DFT (r2SCAN) predicts that zircon-type YAsO4 (space group I41/amd) has a volume of 13.1 Å³/atom. Measurements on it find a volume of 12.40 Å³/atom (diffraction).
an independent-particle absorption spectrum (r2SCAN+rVV10, shifted to HSE06's gap) gives I-Cu2MoS4 a limiting solar efficiency of a film 100 nm thick of 10.9 %, a birefringence at 589 nm of 0.462, a refractive index at 589 nm of 3.27 and a computed height of the onset of absorption above the band gap of 0.38 eV.
DFT (r2SCAN) predicts that ScS (space group P63/mmc) has a formation energy of -2.02 eV/atom. In the lab, ScS (Fm-3m) shows a formation enthalpy of -413 kJ/mol, or -2.14 eV/atom (powder, 298 K, mass-loss Knudsen effusion).
r2SCAN+rVV10 gives Ti2Mo3Si3 (space group P1, No. 1) a spin polarisation of the current, negative for the minority spin of 0.0 %, a Fermi velocity of 1.69 10⁵ m/s, a lowest plasma frequency of any direction of 1.56 eV, a resistivity times mean free path of 30.6 10⁻¹⁶ Ω m², a resistivity times mean free path, along the best axis of 27.5 10⁻¹⁶ Ω m² and a resistivity times mean free path, along the worst axis of 35.2 10⁻¹⁶ Ω m².
DFT (r2SCAN) predicts that ScBeC (space group P4/nmm, No. 129) has a largest atomic moment of 0.19 μB, a magnetisation of 0.00 T and a size of the spin polarisation at Fermi level of 0.0 %.
DFT (r2SCAN) predicts that Zr3AsSe3 (space group Cm) has a density of 6.01 g/cm³, an energy above competing phases of 71 meV/atom, a cohesive energy of 5.38 eV/atom and a states at Fermi level of 0.41 per eV per atom.
DFT (r2SCAN) gives YbRhH3 (space group Pm-3m, No. 221) a volume of 9.6 Å³/atom.
Boltzmann equation in PET-MAD, on a structure that the potential relaxed and DFT didn't gives PdSe2 (space group P21/c, No. 14) (temperature: 300) a share of the lattice thermal conductivity that is tunnelling between modes at 300 K by the Boltzmann equation in a learned potential of 1 %, a share of the heat-carrying phonons' scattering that is by four-phonon collisions at 300 K by the Boltzmann equation in a learned potential of 10 % and a free path beyond which half of the heat is carried at 300 K by the Boltzmann equation in a learned potential of 53.3 nm.
PBEsol, from the optical spectrum gives ScMgAu2 (space group Fm-3m, No. 225) (wavelength: 633, thickness: 10) a plasma energy of the free electrons of 6.55 eV.
r2SCAN+D3 predicts that SbF3 (space group Pnma, No. 62) has a volume of 15.6 Å³/atom. Measurements on SbF3 (Ama2) find a volume of 16.76 Å³/atom (diffraction).
r2SCAN+D4 gives Li2CN2 (space group I4/mmm) a volume of 11.5 Å³/atom. As measured, Li2CN2 (I4/mmm) has a volume of 11.78 Å³/atom (diffraction).
G0W0 with spin-orbit coupling gives LiGeTaO5 (space group Cc, No. 9) a computed band gap of 6.25 eV.
DFT (PBEsol) predicts that LiRh6BeP3 (space group P-6m2, No. 187) has a logarithmic mean energy of the phonons that couple of 17.7 meV and a product of λ and the phonons' mean square energy of 190 meV².
r2SCAN, without spin-orbit coupling, averaged at 300 K predicts that Ca5Sb2O2 (space group Pbam, No. 55) has a mean hole mass of 0.32 mₑ.
DFT (r2SCAN) predicts that TeO2 (space group P21/c, No. 14) has a net magnetic moment of 0.00 μB/atom.
DFT (r2SCAN) predicts that PtHf2N2I4 (space group C2/m, No. 12) has an electronic permittivity by r2SCAN of 5.76.
DFT (r2SCAN) predicts that DyAu2Al2 (space group P4/nmm, No. 129) has a density of 10.48 g/cm³, an energy above competing phases of -26 meV/atom and a states at Fermi level of 0.42 per eV per atom.
DFT (r2SCAN) gives TaOsSb (space group F-43m, No. 216) a rise of pressure for each kelvin at fixed volume and 300 K by r2SCAN of 3.25 MPa/K and an absolute value of the mean linear thermal expansion at 300 K by r2SCAN of 5.3 10⁻⁶/K.
DFT (r2SCAN) gives Hf6CoAl2 (space group P-62m) a net magnetic moment of 0.00 μB/atom.
DFT (PBE) predicts that Li3B2H (space group Cmcm, No. 63) (wavelength: 633, thickness: 10) has a least plasma energy over polarisations of 0.83 eV, a reflectance at 633 nm of 38 %, a plasmonic quality −ε1/ε2 at 633 nm of 0.92, a lightness L* of 67, a redness a* of 0.00 and a yellowness b* of 2.
r2SCAN+rVV10 gives Li4Al3Si3O12Cl (space group P-43n) a net magnetic moment of 0.00 μB/atom.
r2SCAN+D3 gives Ba2N (space group R-3m, No. 166) a volume of 34.8 Å³/atom. When it is measured, the volume is 35.03 Å³/atom (293 K, diffraction).
r2SCAN, of the electrons alone, at long wavelengths gives ZrOF2·3H2O (space group Cmcm, No. 63) a birefringence of 0.288 and a refractive index of 1.622.
hybrid DFT (HSE06) predicts that Cs2TlSbCl6 (space group Fm-3m, No. 225) has a formation energy of -1.47 eV/atom.
DFT (r2SCAN) gives CaMgCu3Zn (space group P-6m2, No. 187) a formation energy of -0.10 eV/atom.
DFT (r2SCAN) gives LiCrSe2 (space group R-3m) a mean electron effective mass of 1.06 m_e.
linear response in PBEsol predicts that CaN2 (space group I4/mmm) has an electron-phonon coupling λ of 0.43.
r2SCAN+rVV10 predicts that Mg3SbN (space group Pm-3m) has a density of 4.26 g/cm³, an energy above competing phases of -57 meV/atom and a cohesive energy of 3.39 eV/atom.
hybrid DFT (HSE06) predicts that spinel CdAl2O4 (space group Fd-3m, No. 227) has a computed band gap of 4.50 eV.
DFT (r2SCAN) gives TmIr3B2 (space group P6/mmm, No. 191) a volume of 13.2 Å³/atom.
DFT (r2SCAN) predicts that CsNbO3 (space group Pbcm, No. 57) has a volume of 21.0 Å³/atom. As measured, CsNbO3 (P21/c) has a volume of 18.67 Å³/atom (diffraction).
r2SCAN+rVV10 predicts that SrAl2As2 (space group R-3m, No. 166) has a density-of-states mass of the electrons of 1.27 mₑ, an electron mass in the lightest direction of 0.24 mₑ, an electron mass in the heaviest direction of 1.80 mₑ, an electrons' distance to the next band at their edge of 0.63 eV, a density-of-states mass of the holes of 0.27 mₑ and a hole mass in the lightest direction of 0.09 mₑ.